Calculated properties

Formula, Space group, Theory, Magnetic moment [μ_B/atom], observed
FePd, R-3m, DFT (r2SCAN), 1.7, "Fe0.5Pd0.5 (alloy, Fm-3m): saturation moment per atom = 1.586 μB"